DFT results

Task: estimate the SevenNet-0 (machine-learned potential) result for orthorhombic indium(II) sulfide [Pnnm, orthorhombic] (applied [100]–[001] shear of +3%) (remark: doubtful: it relaxed to a cell whose proportions differ from the given one's by over 8%; without LO-TO splitting).
Answer: highest zone-center phonon 279 cm-1
Experiment gives unstrained InS (Pnnm) a highest zone-centre phonon of 317.6 cm⁻¹ (single crystal, 300 K, Raman scattering).